Simulation summary

r²SCAN predicts that LaAu2Al4Ge [P4/nmm] has a wavelength (dip in reflectance) of 650 nm and a reflectance (dip in reflectance) of 47 %.

r²SCAN gives Ba₂AgAl₃Ge₄ [P4̄m2, No. 115] a unscreened plasma energy of free electrons of 4.29 eV, a least unscreened plasma energy over polarisations of 1.35 eV, a lowest plasmon of 12.51 eV, a sunlight absorbed by an opaque piece of 44 %, a daylight through a 10 nm film of 20 % and a width of hyperbolic range of 0.51 eV.

r2SCAN+U gives Cu₅Co₁₉O₃₂ [Cm, No. 8] an energy of formation of -1.2 eV/atom.

r²SCAN gives Fr3IrF6 [C2/m] an energy of formation of -2.4 eV/atom.

HSE gives K₂Ni₂NpS₄ [C2/m, No. 12] a calculated least direct gap of 1.86 eV.

r2SCAN shifted to the HSE06 gap gives Sr₂Zr₇O₁₆ [R3̄, No. 148] a refractive index at 589 nm (across c) of 2.06 and a refractive index at 589 nm (along c) of 2.11.

r2SCAN+rVV10 predicts that RaSr₃Br₈ [I4/mmm, No. 139] has a nearest neighbours (Sr–Br) of 3.21 Å and a nearest neighbours (Ra–Br) of 3.34 Å.

r2SCAN+rVV10 predicts that C₆H₁₃NO₄ [P2/c, No. 13] has a volume of 9 Å³/atom. As measured, it has a volume of 9.14 Å³/atom (220 K, diffraction).

r2SCAN+rVV10 gives ScZrSb₂ [I4₁/amd, No. 141] a permittivity at 633 nm (ε1) of 8.0 and a permittivity at 633 nm (ε2) of 13.

r2SCAN+rVV10 gives Ba2LuInS5 [Cmc21] an energy above hull of 6 meV/atom, a cohesive energy of 5.04 eV/atom and a density of 5.12 g/cm³.

r²SCAN predicts that Tl₃AcOs₂O₉ [P3̄m1, No. 164] has a volume of 15 Å³/atom.

r²SCAN gives Y₆RuIr₅ [Immm, No. 71] an interband ε2 (0.5 eV) of 122, an interband ε2 (0.75 eV) of 69, an interband ε2 (1 eV) of 41, an interband ε2 (1.25 eV) of 25, an interband ε2 (1.5 eV) of 17 and an interband ε2 (2 eV) of 8.9.